Computed values

Within PBEsol, the Er-Pd-Ag compound Er2PdAg (P4/mmm) is found to have an electronic density of states near the Fermi level (within about 0.2 eV) of 3.577 states/eV per atom, a spin polarization near the Fermi level of -85.40 % and a largest single-site spin moment (m_max) of 2.498 Bohr magnetons. MoSi2-type Ti2Zn (I4/mmm) was studied in PBEsol, where its electronic density of states near the Fermi level (within about 0.2 eV) equals 1.000 states/eV per atom, its average band velocity magnitude at E_F equals 2.752 10⁵ m/s, its unscreened plasma energy averaged over polarisation directions equals 3.995 eV, its ħω_p,ab equals 4.043 eV, its intraband plasma frequency ω_p (E ∥ c) equals 3.899 eV and its orientationally averaged ρλ figure of merit equals 9.803 10⁻¹⁶ Ω m². Within r²SCAN, GaZn2Ge (R3m) (on the lattice of GaAl2Ge) is found to have an electronic density of states near the Fermi level (within about 0.2 eV) of 0.385 states/eV per atom, an average band velocity magnitude at E_F of 10.98 10⁵ m/s, an unscreened plasma energy averaged over polarisation directions of 8.657 eV, a ħω_p,ab of 7.947 eV, an intraband plasma frequency ω_p (E ∥ c) of 9.926 eV and an orientationally averaged ρλ figure of merit of 8.001 10⁻¹⁶ Ω m². Within r²SCAN, D022-Mn3Ga (I4/mmm) (+2% axial strain in the [001] direction) is found to have an electronic density of states near the Fermi level (within about 0.2 eV) of 0.534 states/eV per atom, an average band velocity magnitude at E_F of 3.372 10⁵ m/s, a spin polarization near the Fermi level of -66.33 %, a largest single-site spin moment (m_max) of 3.818 Bohr magnetons, an E_strained − E_unstrained of 1.948 meV atom⁻¹ and a uniaxial stress (+ tensile, − compressive) of 2.454 GPa. When unstrained Mn3Ga (I4/mmm) is measured, the ordered moment is 2 μB (powder, for Mn, neutron diffraction). copper ditelluride (Pnnm) was studied in r2SCAN+D3(BJ), where its electronic density of states near the Fermi level (within about 0.2 eV) equals 0.526 states/eV per atom. ThSi2-type yttrium disilicide (I41/amd) (+1% (001) biaxial strain) was studied in PBEsol, where its electronic density of states near the Fermi level (within about 0.2 eV) equals 0.436 states/eV per atom, its E_strained − E_unstrained equals 0.784 meV atom⁻¹ and its average of the two in-plane principal stresses (tension taken as positive) equals 0.874 GPa. the Ti-Al-Sn compound Ti6AlSn (P4/mmm) was studied in PBEsol, where its electronic density of states near the Fermi level (within about 0.2 eV) equals 1.082 states/eV per atom, its arithmetic mean of the Voigt and Reuss shear moduli equals 62.31 GPa, its Hill Young's modulus E_H equals 159.6 GPa, its elastic stiffness c11 equals 164.1 GPa, its elastic stiffness c12 equals 103.6 GPa and its elastic stiffness c13 equals 95.73 GPa. Y3SbTe2 (P-3m1) was studied in SCAN, where its electronic density of states near the Fermi level (within about 0.2 eV) equals 0.479 states/eV per atom. Within HSE06, Cu3AsTe4 (I-42m) (+2% strain along the [100] axis, no transverse cell relaxation) is found to have an electronic density of states near the Fermi level (within about 0.2 eV) of 0.148 states/eV per atom. the Ta-W-Ru-Co compound TaWRu3Co3 (P4mm) was studied in LDA, where its electronic density of states near the Fermi level (within about 0.2 eV) equals 0.858 states/eV per atom. Within SOGGA11, the Ir-Pd-Cu-Al compound IrPdCuAl (F-43m) is found to have an electronic density of states near the Fermi level (within about 0.2 eV) of 0.397 states/eV per atom and an average band velocity magnitude at E_F of 5.200 10⁵ m/s. Within rSCAN, the Hf-W-Ru compound Hf2WRu (P4/mmm) is found to have an electronic density of states near the Fermi level (within about 0.2 eV) of 0.745 states/eV per atom and an average band velocity magnitude at E_F of 5.571 10⁵ m/s. Hf4CN3 (P-3m1) (on the lattice of Nb4CN3) was studied in LDA, where its electronic density of states near the Fermi level (within about 0.2 eV) equals 0.276 states/eV per atom. the Hf-Mo compound HfMo (Fd-3m) was studied in HSE06, where its electronic density of states near the Fermi level (within about 0.2 eV) equals 0.870 states/eV per atom and its average band velocity magnitude at E_F equals 6.215 10⁵ m/s. RuSeF (P3m1) was studied in r²SCAN, where its electronic density of states near the Fermi level (within about 0.2 eV) equals 0.518 states/eV per atom, its average band velocity magnitude at E_F equals 2.364 10⁵ m/s, its spin polarization near the Fermi level equals -99.95 % and its largest single-site spin moment (m_max) equals 0.928 Bohr magnetons. Within SOGGA11, the V-Ir compound VIr (P21/m) is found to have an electronic density of states near the Fermi level (within about 0.2 eV) of 1.132 states/eV per atom and an average band velocity magnitude at E_F of 2.877 10⁵ m/s. phi-AgIn2 (I4/mcm) was studied in r2SCAN+D4+SOC, where its electronic density of states near the Fermi level (within about 0.2 eV) equals 0.373 states/eV per atom. the Mg-Cu-Ag compound Mg3Cu2Ag3 (P-62m) was studied in r²SCAN, where its electronic density of states near the Fermi level (within about 0.2 eV) equals 0.312 states/eV per atom. Within r²SCAN, TaWGeSi3 (P4mm) is found to have an electronic density of states near the Fermi level (within about 0.2 eV) of 0.212 states/eV per atom. the W-Al compound W2Al3 (P4/m) was studied in LDA, where its electronic density of states near the Fermi level (within about 0.2 eV) equals 0.608 states/eV per atom. Nb2GaC MAX phase (P63/mmc) was studied in r2SCAN+rVV10, where its electronic density of states near the Fermi level (within about 0.2 eV) equals 0.415 states/eV per atom. the Zr-Ir-Ga compound ZrIr2Ga (I4/mmm) was studied in vdW-DF, where its electronic density of states near the Fermi level (within about 0.2 eV) equals 0.253 states/eV per atom and its average band velocity magnitude at E_F equals 8.110 10⁵ m/s. Within mBEEF, In2AlBSb4 (Amm2) is found to have an electronic density of states near the Fermi level (within about 0.2 eV) of 0.041 states/eV per atom. Within HSE06, the Ta-Cu compound Ta2Cu (I4/mcm) is found to have an electronic density of states near the Fermi level (within about 0.2 eV) of 0.505 states/eV per atom.